PET-MAD-S 1.6+D3(BJ) (machine-learned potential) gives trigonal ZrHf$_{2}$S$_{4}$Se$_{2}$ [P3m1] (-0.5% biaxial strain in the (0001) plane) an average volume per atom of 23.2 Å3/atom. REBO (force field) predicts that a free-standing 2D crystal of MoS$_{2}$ (+2% uniaxial strain along a shortest lattice vector) has a lowest zone-centre optic mode frequency (negative when imaginary) of 281.3 cm⁻¹. AM05 predicts that rock-salt ZrN [Fm-3m] (+0.75% biaxial strain in the (001) plane) has an average volume per atom of 11.9 Å3/atom. In the lab, unstrained ZrN (Fm-3m) shows a volume of 11.99 Å³/atom (diffraction). mBJ predicts that trigonal ordered ZnSe$_{0.5}$Te$_{0.5}$ [P3m1] has a hole effective mass m$_{h}$* harmonically averaged over directions of 0.380 m0. HSE06@PBE gives a free-standing 2D crystal of ordered SnS$_{0.75}$Se$_{0.25}$ (+1.5% biaxial strain in its plane) a computed energy band gap of 1.38 eV. PBE gives DyPtBi [F-43m] (+0.5% biaxial strain in the (001) plane) an average volume per atom of 26.1 Å3/atom. PBEsol gives Cu (remark: doubtful) a G$_{Hill}$ of 62.36 GPa, an E$_{VRH}$ of 167.3 GPa, an elastic tensor component C$_{11}$ of 218.8 GPa, an elastic tensor component C$_{12}$ of 155.2 GPa, an elastic tensor component C$_{44}$ of 97.61 GPa and a Poisson's ratio (Hill) of 0.342. Measurements on it find a shear modulus of 46 GPa (fcc), a Young's modulus of 120 GPa (293 K, soft), a C11 of 168 GPa (single crystal, 300 K), a C12 of 121 GPa (single crystal, 300 K), a C44 of 75.4 GPa (fcc) and a Poisson's ratio of 0.33 (polycrystal, cast). PET-OMAD-S (machine-learned potential) predicts that tetragonal Ru$_{2}$Ag$_{2}$AlAs [P4mm] has an average volume per atom of 16.3 Å3/atom. LDA gives rhombohedral ordered GaAs$_{0.75}$Sb$_{0.25}$ [R3m] (-0.8% biaxial strain in the (0001) plane) a strain energy E$_{s}$ of 1.397 meV atom⁻¹ and an avg. in-plane stress (+ = tension) of -1.216 GPa. PBEsol gives InAgO [F-43m] a formation enthalpy of -0.28 eV per atom. LDA gives BaSrW2O8 [I-4] (+1.5% biaxial strain in the (001) plane) a computed energy band gap of 4.33 eV. PBEsol predicts that rock-salt TaC has a lattice parameter a of 4.442 angstrom, a ρ of 14.62 g/cm^3, a mean nearest-neighbour distance of 2.221 angstrom, a minimum distance from Ta to its nearest neighbors of 2.221 angstrom and a longest Ta–neighbour distance in the first coordination sphere of 2.221 angstrom. Experiment gives TaC (Fm-3m) a = 4.46 Å (fcc) and a density of 14.48 g/cm³ (theoretical (fully dense)). B3LYP gives orthorhombic Pb$_{2}$TiSnO$_{6}$ [Pmm2] (+0.5% biaxial strain in the (001) plane) a computed minimum direct energy gap of 3.481 eV. PET-OMat-S (machine-learned potential) predicts that Mg3Zn5Se2Te6 [R3m] has a lowest zone-centre optic mode frequency (negative when imaginary) of 17.30 cm⁻¹. PBE+U gives Eu3Ir3Sb4 [I-43d] a largest atomic spin magnetic moment of 6.700 μ_B. SevenNet-0 (machine-learned potential) gives Au (+3% biaxial strain in the (001) plane) a strain energy E$_{s}$ of 3.522 meV atom⁻¹ and an avg. in-plane stress (+ = tension) of 1.018 GPa.